Calculated properties

rhombohedral Fe4Ge2Ta [R3m, rhombohedral]
functional: DFT-PBE
largest atomic moment: 2.46 μB
magnetisation: 0.38 T
size of the spin polarisation at Fermi level: 96 %
lead of parallel spins over the best other order: -1 meV per magnetic atom

orthorhombic Ba2Bi2NiO6 [Ccc2, orthorhombic]
functional: r²SCAN+U
largest atomic moment: 1.63 μB
magnetisation: 0.00 T
lead of parallel spins over the best other order: -65 meV per magnetic atom

MnFeO2 [P4/mmm]
functional: r²SCAN+U
largest atomic moment: 4.21 μB
magnetisation: 0.00 T
lead of parallel spins over the best other order: -59 meV per magnetic atom

monoclinic Br2Cl7Fe2Rb3 [Cm, monoclinic]
functional: r²SCAN+U+rVV10
largest atomic moment: 3.98 μB
magnetisation: 0.00 T
lead of parallel spins over the best other order: -10 meV per magnetic atom

rhombohedral F3NaNi [R3, rhombohedral]
functional: DFT (r2SCAN)
largest atomic moment: 1.69 μB
magnetisation: 0.00 T
lead of parallel spins over the best other order: -75 meV per magnetic atom
observed: F3NaNi (perovskite, Pnma): ordered moment 2.2 μB (for Ni, neutron diffraction); F3NaNi (phase not stated): saturation moment per atom 0.0118 μB (in a saturating field, 77 K, weak ferromagnetic moment of canted antiferromagnet)

TmMnGe [P4/nmm]
functional: DFT (r2SCAN)
remark: 4f moments left out
largest atomic moment: 3.70 μB
magnetisation: 0.00 T
size of the spin polarisation at Fermi level: 0.0 %
lead of parallel spins over the best other order: -81 meV per magnetic atom

MnCr2TiS6 [P-31m]
functional: r²SCAN+rVV10
largest atomic moment: 4.20 μB
magnetisation: 0.00 T
lead of parallel spins over the best other order: -51 meV per magnetic atom

Heusler Au2InMn
functional: DFT-PBE
largest atomic moment: 3.99 μB
magnetisation: 0.64 T
size of the spin polarisation at Fermi level: 34 %
lead of parallel spins over the best other order: 36 meV per magnetic atom

monoclinic BiFeO3 [P2/c, monoclinic]
functional: DFT (r2SCAN)
largest atomic moment: 3.51 μB
magnetisation: 0.00 T
lead of parallel spins over the best other order: -343 meV per magnetic atom
observed: BiFeO3 (R3c): saturation magnetisation 0.03213 T (298 K, weak ferromagnetism of thin film, fields up to 10 kOe, VSM); BiFeO3 (rhombohedrally distorted perovskite, R3c): ordered moment 4.11 μB (single crystal, for Fe)

orthorhombic Cs3Ni2O5 [Cmmm, orthorhombic]
functional: DFT (r2SCAN)
remark: the magnetic order is undecided
largest atomic moment: 0.78 μB
magnetisation: 0.14 T
size of the spin polarisation at Fermi level: 100 %
lead of parallel spins over the best other order: 2 meV per magnetic atom

orthorhombic La3S4U [Cmmm, orthorhombic]
functional: DFT-PBE
largest atomic moment: 2.29 μB
magnetisation: 0.00 T
size of the spin polarisation at Fermi level: 0.0 %
lead of parallel spins over the best other order: -52 meV per magnetic atom

orthorhombic Al6Fe4Ga2Gd [Immm, orthorhombic]
functional: DFT (r2SCAN)
largest atomic moment: 7.18 μB
magnetisation: 0.01 T
size of the spin polarisation at Fermi level: 45 %
lead of parallel spins over the best other order: -15.5 meV per magnetic atom

VRhPd2 [P4/mmm]
functional: DFT (r2SCAN)
largest atomic moment: 1.38 μB
magnetisation: 0.00 T
size of the spin polarisation at Fermi level: 0.0 %

Mn7Cl8 [R3m]
functional: r²SCAN+rVV10
remark: the magnetic order is undecided
largest atomic moment: 4.14 μB
magnetisation: 0.10 T
lead of parallel spins over the best other order: -146 meV per magnetic atom

orthorhombic LuMn2O5 [Pbam, orthorhombic]
functional: r²SCAN+U
largest atomic moment: 3.27 μB
magnetisation: 0.00 T
lead of parallel spins over the best other order: -8 meV per magnetic atom

monoclinic Cu2F5Rb [C2/c, monoclinic]
functional: r²SCAN+rVV10
largest atomic moment: 0.74 μB
magnetisation: 0.00 T
lead of parallel spins over the best other order: -44 meV per magnetic atom

tetragonal RhTeU [I4/mmm, tetragonal]
functional: DFT-PBE
largest atomic moment: 1.55 μB
magnetisation: 0.27 T
size of the spin polarisation at Fermi level: 69 %
lead of parallel spins over the best other order: 1 meV per magnetic atom

tetragonal F4Mn [I4_1md, tetragonal]
functional: r²SCAN+U
largest atomic moment: 2.38 μB
magnetisation: 0.61 T
lead of parallel spins over the best other order: 1.3 meV per magnetic atom

hexagonal Ba5Ca [P6_3/mmc, hexagonal]
functional: DFT (r2SCAN)
largest atomic moment: 0.13 μB
magnetisation: 0.01 T
size of the spin polarisation at Fermi level: 32 %

hexagonal AlGd6Sb2 [P-62m, hexagonal]
functional: DFT-PBE
largest atomic moment: 7.41 μB
magnetisation: 2.12 T
size of the spin polarisation at Fermi level: 70 %
lead of parallel spins over the best other order: 46 meV per magnetic atom

orthorhombic BaO4SrV [Cmcm, orthorhombic]
functional: r²SCAN+U
largest atomic moment: 0.77 μB
magnetisation: 0.00 T
lead of parallel spins over the best other order: -57 meV per magnetic atom

triclinic CuLi3O5Sb [P-1, triclinic]
functional: DFT-PBEsol
largest atomic moment: 0.59 μB
magnetisation: 0.00 T
lead of parallel spins over the best other order: -5 meV per magnetic atom

orthorhombic FeP2V [Pmn2_1, orthorhombic]
functional: DFT (r2SCAN)
largest atomic moment: 1.98 μB
magnetisation: 0.66 T
size of the spin polarisation at Fermi level: 27 %
lead of parallel spins over the best other order: 44 meV per magnetic atom

tetragonal BaCrS2 [P4/nmm, tetragonal]
functional: r²SCAN+rVV10
largest atomic moment: 3.28 μB
magnetisation: 0.00 T
size of the spin polarisation at Fermi level: 0.0 %
lead of parallel spins over the best other order: -5 meV per magnetic atom